Task: estimate the DD-r2SCANH with spin-orbit coupling result for K₃Au₃Bi₂ (R-3m, rhombohedral).
Answer: calculated energy band gap 0.85 eV

Task: estimate the HSEsol result for Cu₂CdHfTe₄ (P-42m, tetragonal).
Answer: calculated energy band gap 2.28 eV

Task: estimate the HSE06 hybrid DFT result for RbTlBi₂S₄ (R-3m, rhombohedral).
Answer: calculated energy band gap 1.24 eV

Task: estimate the HSEsol result for Tl₂PtCl₆ (Fm-3m, cubic).
Answer: calculated energy band gap 2.75 eV

Q: What does HSE06 hybrid DFT give for NaIn₂GaF₆ (Fm-3m, cubic)?
A: The calculated energy band gap is 4.08 eV.

Q: What does HSE06 hybrid DFT give for HfClF₃ (P2₁/c, monoclinic)?
A: The calculated energy band gap is 6.43 eV.

Q: What does DD-r2SCANH with spin-orbit coupling give for Pb₃(CO₃)₂F₂ (C2, monoclinic)?
A: The calculated energy band gap is 5.73 eV.

Task: estimate the HSE06 hybrid DFT result for Li₁₁BiO₈ (P-1, triclinic).
Answer: calculated energy band gap 3.40 eV

Task: estimate the DD-RSH-CAM with spin-orbit coupling result for Ba₂BiTaO₆ (R-3, rhombohedral).
Answer: calculated energy band gap 3.70 eV
Experimentally, Ba2BiTaO6 (R-3) has a band gap of 3.2 eV (film, 40 nm, optical absorption).

Q: What does DD-RSH-CAM with spin-orbit coupling give for InGaS₂ (P6₃mc, hexagonal)?
A: The calculated energy band gap is 2.39 eV.

Q: What does HSE06 hybrid DFT give for TaI4Br (I4)?
A: The calculated energy band gap is 2.03 eV.

Task: estimate the r2SCANh result for 2H-WSeS (P6₃mc, hexagonal).
Answer: calculated energy band gap 1.74 eV
Experimentally, WSeS (P3m1) has an optical gap of 1.89 eV (film, 1 layer, 4 K, reflectance contrast and photoluminescence).

Q: What does r2SCAN+U give for BaCo2ThO6 (P21/m)?
A: The calculated energy band gap is 1.43 eV.

Q: What does r2SCAN meta-GGA give for Rh₂IrPt (P3m1, trigonal)?
A: The calculated energy band gap is 0.00 eV.

Task: estimate the r2SCAN meta-GGA result for EuYN₂ (P4/nmm, tetragonal).
Answer: calculated energy band gap 0.00 eV

Task: estimate the r2SCAN meta-GGA result for BaZnSi (I4₁md, tetragonal).
Answer: calculated energy band gap 0.00 eV